Calculated properties

| Formula | Symmetry | Case | Method | Result | experimental value |
|---|---|---|---|---|---|
| molybdenum phosphide (MoP) | P3m1 | sulfur substitutional on phosphorus, 1-in-18 replacement | DFT-r2SCAN | unit-cell parameter a 3.238 angstrom; unit-cell parameter c 3.179 angstrom; doped-site bond distance d$_{avg}$, averaged over the 6 nearest neighbours 2.454 angstrom; lattice volume change on a per-atom basis 0.016 % | - |
| Co1 Ni3 Pd1 Pt3 | P-4m2 | copper substitutional on platinum (next to 4 Ni, 4 Pd and 4 Pt), doped with 8.33% copper | DFT-PBEsol | unit-cell parameter a 3.701 angstrom; unit-cell parameter c 7.409 angstrom; doped-site bond distance d$_{avg}$, averaged over the 12 nearest neighbours 2.660 angstrom; lattice volume change on a per-atom basis -0.934 % | - |
| N5 Nb5 Ta1 Zr2 | Pmm2 | tin substitutional on niobium (site 4 of 5), 1-in-10 replacement | DFT-r2SCAN | unit-cell parameter a 4.395 angstrom; cell length b 4.491 angstrom; unit-cell parameter c 8.808 angstrom; doped-site bond distance d$_{avg}$, averaged over the 4 nearest neighbours 2.332 angstrom; lattice volume change on a per-atom basis 1.600 % | - |
| Ir7 Pt1 | Cmmm | - | DFT-r2SCAN | unit-cell parameter a 5.461 angstrom; cell length b 7.729 angstrom; unit-cell parameter c 5.464 angstrom | - |
| zirconium ditelluride (ZrTe$_{2}$) | P-3m1 | tantalum substitutional on zirconium, doped with 11.1% tantalum and biaxially strained by +1.5% in the (0001) plane | PBE+D3(BJ) | unit-cell parameter a 3.934 angstrom; unit-cell parameter c 6.451 angstrom; doped-site bond distance d$_{avg}$, averaged over the 6 nearest neighbours 2.825 angstrom; lattice volume change on a per-atom basis -0.249 % | - |
| ordered Ga$_{0.6}$Al$_{0.4}$As | R3m | tin substitutional on arsenic (site 2 of 5), doped with 20% tin | DFT-PBE | unit-cell parameter a 4.075 angstrom; unit-cell parameter c 51.72 angstrom; doped-site bond distance d$_{avg}$, averaged over the 4 nearest neighbours 2.694 angstrom; lattice volume change on a per-atom basis 4.756 % | - |
| Al1 N6 Sc5 | C2/m | selenium substitutional on nitrogen (next to 6 Sc), 1-in-12 replacement | DFT-PBE | unit-cell parameter a 16.66 angstrom; cell length b 3.202 angstrom; unit-cell parameter c 5.589 angstrom; doped-site bond distance d$_{avg}$, averaged over the 6 nearest neighbours 2.467 angstrom; lattice volume change on a per-atom basis 6.073 % | - |
| nickel(II) sulfide (NiS) | - | two-dimensional (2D) nanosheet | DFT-PBE | unit-cell parameter a 3.787 angstrom; average nearest-neighbour interatomic distance 2.215 angstrom; thickness between the outermost atoms 2.300 angstrom; average distance from Ni to its 4 nearest neighbors 2.215 angstrom | - |
| GST124 (GeSb$_{2}$Te$_{4}$) | R3m | bismuth substitutional on antimony (site 2 of 2), 1-in-8 replacement | r2SCAN+rVV10 | unit-cell parameter a 4.257 angstrom; unit-cell parameter c 42.07 angstrom; doped-site bond distance d$_{avg}$, averaged over the 6 nearest neighbours 3.125 angstrom; lattice volume change on a per-atom basis 0.633 % | - |
| aluminum nitride (AlN) | F-43m | - | DFT-PBEsol | unit-cell parameter a 4.378 angstrom; ρ$_{calc}$ 3.245 g/cm3; average nearest-neighbour interatomic distance 1.896 angstrom; average distance from Al to its 4 nearest neighbors 1.896 angstrom | a = 4.38 Å (zincblende); AlN (hexagonal, P63mc): density = 3.26 g/cm³ (theoretical) |
| Al1 B1 Sb2 | R3m | - | DFT-r2SCAN | unit-cell parameter a 4.032 angstrom; unit-cell parameter c 20.31 angstrom | - |
| stishovite (silica) | P4$_{2}$/mnm | fluorine substitutional on oxygen, 1-in-16 replacement | DFT-PBEsol | unit-cell parameter a 4.251 angstrom; unit-cell parameter c 2.713 angstrom; doped-site bond distance d$_{avg}$, averaged over the 3 nearest neighbours 1.967 angstrom; lattice volume change on a per-atom basis 4.523 % | - |
| O5 S3 W4 | Cm | - | PBE+D3(BJ) | unit-cell parameter a 10.11 angstrom; cell length b 5.882 angstrom; unit-cell parameter c 7.185 angstrom; ρ$_{calc}$ 8.716 g/cm3; average nearest-neighbour interatomic distance 2.124 angstrom; β angle of the conventional unit cell 125.7 deg | - |
| Br1 Ga1 S1 | Pmmn | - | rev-vdW-DF2 | unit-cell parameter a 3.553 angstrom; cell length b 5.085 angstrom; unit-cell parameter c 7.638 angstrom; ρ$_{calc}$ 4.372 g/cm3; average nearest-neighbour interatomic distance 2.460 angstrom; average spacing between adjacent layers 7.638 angstrom | - |
| Al2 Li1 Rh1 | Fm-3m | - | DFT-PBEsol | unit-cell parameter a 5.980 angstrom; ρ$_{calc}$ 5.087 g/cm3; average nearest-neighbour interatomic distance 2.590 angstrom; shortest nearest-neighbor distance 2.590 angstrom | a = 5.977 Å (diffraction) |
| ordered Mg$_{0.2}$Hg$_{0.8}$S | I-4m2 | - | DFT-PBEsol | unit-cell parameter a 4.147 angstrom; unit-cell parameter c 28.92 angstrom | - |